Computed values

Ni3Ti-type TiPt₃, platinum-site palladium (site 1 of 2), 1 in every 24 substituted
functional: GAM
density of states within about 0.4 eV of the Fermi level: 0.513 states/eV per atom

Si₄C₃Ge (Pm)
functional: DFT (PBEsol)
density of states within about 0.4 eV of the Fermi level: 0.133 states/eV per atom

Hf₂ZrTiN₄ (P4/mmm), nitrogen-site carbon (next to 4 Hf and 2 Zr), 1 in every 16 substituted
functional: HSE12s
density of states within about 0.4 eV of the Fermi level: 0.312 states/eV per atom

Rb4PtAs2 (R-3m), Sn substituting for As, 1 in 8
functional: hybrid DFT (HSE06)
density of states within about 0.4 eV of the Fermi level: 0.581 states/eV per atom

Cu4Al3 (R-3), neutral Al-on-Cu antisite (next to 6 Al and 8 Cu), 28-atom cell
functional: hybrid DFT (HSE06)
density of states within about 0.4 eV of the Fermi level: 0.207 states/eV per atom

MgYScAl (F4̄3m), yttrium-site calcium, 1 in every 8 substituted
functional: optB86b-vdW
density of states within about 0.4 eV of the Fermi level: 0.677 states/eV per atom

Sn₃Ge₁₃ (Cm), neutral germanium-site vacancy (site 6 of 13), supercell size: 48 atoms
functional: DFT-LDA
density of states within about 0.4 eV of the Fermi level: 0.177 states/eV per atom

Fe₄NiPt₅Cu₂ (I4/mmm)
functional: DFT (r2SCAN)
density of states within about 0.4 eV of the Fermi level: 0.598 states/eV per atom
spin polarisation near the Fermi level: -45.19 %
largest spin moment on one atom: 3.151 μB

Ti₅Ge₃ (P6₃/mcm), titanium-site platinum (8-fold site), 1 in every 20 substituted
functional: hybrid DFT (HSE06)
density of states within about 0.4 eV of the Fermi level: 0.453 states/eV per atom

PdRh₂Se₄ (Fd3̄m)
functional: MS-PBEl
density of states within about 0.4 eV of the Fermi level: 0.503 states/eV per atom

Fe6IrGa (R-3m), neutral Ir vacancy, 32-atom cell
functional: DFT-LDA
density of states within about 0.4 eV of the Fermi level: 0.945 states/eV per atom
spin polarisation near the Fermi level: -23.11 %
net spin moment of the cell: 58.86 μB
largest spin moment on one atom: 2.551 μB

SrRuO3 (Imma)
functional: optB88-vdW
density of states within about 0.4 eV of the Fermi level: 0.591 states/eV per atom
spin polarisation near the Fermi level: -12.69 %
largest spin moment on one atom: 1.073 μB
observed: SrRuO3 (perovskite, Pnma): ordered moment = 1.4 μB (for Ru, neutron diffraction)

Hf₃GaC (Cmcm)
functional: HSE12s
density of states within about 0.4 eV of the Fermi level: 0.425 states/eV per atom

V2GaC (P63/mmc)
functional: vdW-DF-cx
density of states within about 0.4 eV of the Fermi level: 0.574 states/eV per atom

Pt₂CuZn (P4/mmm), neutral antisite zinc on the platinum sublattice, supercell size: 32 atoms
functional: vdW-DF-cx
density of states within about 0.4 eV of the Fermi level: 0.434 states/eV per atom

FeAl (Pm-3m)
functional: vdW-DF-cx
density of states within about 0.4 eV of the Fermi level: 1.167 states/eV per atom
spin polarisation near the Fermi level: -56.44 %
largest spin moment on one atom: 0.699 μB
observed: ordered moment = 0 μB (for Fe)

Sc₄As₂SeS (P2/m), sulfur-site bromine, 1 in every 4 substituted
functional: DFT-LDA
density of states within about 0.4 eV of the Fermi level: 0.454 states/eV per atom

MnCo₂Sn (Fm3̄m), cobalt-site germanium, 25% Ge doping
functional: vdW-DF2
remark: doubtful: the cells may differ in a second way, such as a distortion that only some of them made, so their differences needn't come from the stated change
density of states within about 0.4 eV of the Fermi level: 0.848 states/eV per atom
spin polarisation near the Fermi level: -40.10 %
net spin moment of the cell: 10.59 μB
largest spin moment on one atom: 3.656 μB

Pd2Au2Cu (C2/m), Cd substituting for Pd (next to 7 Au, 3 Cu and 2 Pd), 12.5% Cd
functional: HSE03
density of states within about 0.4 eV of the Fermi level: 0.282 states/eV per atom

Sr₄AlIn₃ (Pm)
functional: DFT (r2SCAN)
density of states within about 0.4 eV of the Fermi level: 0.427 states/eV per atom

ZnIrF₆ (R3̄), iridium-site niobium, 1 in every 4 substituted
functional: DFT (PBEsol)
density of states within about 0.4 eV of the Fermi level: 0.508 states/eV per atom
spin polarisation near the Fermi level: -41.06 %
net spin moment of the cell: 2 μB
largest spin moment on one atom: 0.379 μB

1T-niobium ditelluride, niobium-site bismuth, 25% Bi doping
functional: rVV10
density of states within about 0.4 eV of the Fermi level: 0.678 states/eV per atom

CaCoMnGe₂ (I4̄m2), neutral cobalt-site vacancy, supercell size: 25 atoms
functional: DFT (r2SCAN)
remark: doubtful: the run may have ended in a false, metastable or unconverged electronic or spin state
density of states within about 0.4 eV of the Fermi level: 0.541 states/eV per atom
spin polarisation near the Fermi level: -0.96 %
net spin moment of the cell: 20.87 μB

La₂AgAu₃Sn₄ (P4̄m2)
functional: DFT (PBEsol)
density of states within about 0.4 eV of the Fermi level: 0.388 states/eV per atom

L21 TaCo₂Al, cobalt-site tin, 1 in every 16 substituted
functional: DFT (PBEsol)
density of states within about 0.4 eV of the Fermi level: 0.630 states/eV per atom
spin polarisation near the Fermi level: -25.50 %
net spin moment of the cell: 13.97 μB
largest spin moment on one atom: 1.010 μB

WNi₆Ga (P4/mmm)
functional: DFT (PBEsol)
density of states within about 0.4 eV of the Fermi level: 0.729 states/eV per atom

In₇Al (Fm3̄m)
functional: r2SCAN+SOC
remark: doubtful
density of states within about 0.4 eV of the Fermi level: 0.543 states/eV per atom

rock-salt ZrN (Fm-3m), C substituting for N, 1 in 16
functional: DFT (r2SCAN)
density of states within about 0.4 eV of the Fermi level: 0.310 states/eV per atom

Ti4RuNi3 (P4/mmm), Co substituting for Ru, 1 in 4
functional: HISS
density of states within about 0.4 eV of the Fermi level: 0.596 states/eV per atom

WMo₂Ge₄Si₂ (Fmm2), germanium-site carbon (next to 4 Ge, 2 Mo, 1 Si and 3 W), 25% C doping
functional: OFR2
density of states within about 0.4 eV of the Fermi level: 0.378 states/eV per atom

Sn₆CGe₅ (P1), tin-site bismuth (site 6 of 6), 1 in every 12 substituted
functional: HISS
density of states within about 0.4 eV of the Fermi level: 0.158 states/eV per atom

Mg₂HfPd₉ (P4/mmm), magnesium-site indium, 1 in every 4 substituted
functional: DFT (PBEsol)
density of states within about 0.4 eV of the Fermi level: 0.752 states/eV per atom